Calculated properties

DFT-HSE06 predicts that CF₂NSc₃ (space group P2₁/m) has a calculated least direct gap of 1.26 eV.
DFT-HSE06 predicts that AuLaSe₂ (space group Pa3̄) has a calculated band gap of 2.37 eV.
r2SCAN+rVV10 gives AgCl₅HgNa (space group Cc) an energy of formation of -1.02 eV per atom.
r2SCAN+U gives NaCo3O6 (space group C2/m) a largest atomic moment of 1.04 μB, a magnetisation of 0.00 T and a lead of parallel spins over the best other order of -18 meV per magnetic atom.
DFT-HSE06 gives PbCl2-type O₂Th a calculated least direct gap of 5.10 eV, a density of 10.76 g/cm³ and an energy above competing phases of 148 meV/atom. As measured, O2Th (Fm-3m) has a band gap of 5.75 eV and a density of 9.86 g/cm³ (theoretical density).
DFT-r2SCAN gives CKN (space group Pmmn) a density of 1.60 g/cm³ and a cohesive energy of 4.79 eV/atom. Measurements on CKN (Fm-3m) find a density of 1.553 g/cm³.
DFT-r2SCAN gives LuHf2TaO8 (space group P1) an energy of formation of -3.63 eV per atom.
r2SCAN+rVV10 gives Cs₄Se₉Sn₃Sr (space group R3) a volume of 34.9 Å³ per atom. Experimentally, it has a volume of 34.71 Å³/atom (293 K, diffraction).
DFT-r2SCAN predicts that AlFeLi₂O₄ (space group I4̄2m) has a volume of 10.4 Å³ per atom.
DFT-r2SCAN predicts that F₆Pb₂Sn (space group P3) has a volume of 16.5 Å³ per atom.
DFT-r2SCAN gives ordered K₀.₅Li₀.₅BeAs (space group P4mm) an energy of formation of -0.53 eV per atom.
AFQMC on cohesion (with the RPA's size correction) predicts that rhombohedral Al4C3 (space group R-3m) has a cohesive energy by AFQMC of 5.50 eV per atom and a share of the cohesive energy that comes from correlation of 32 %.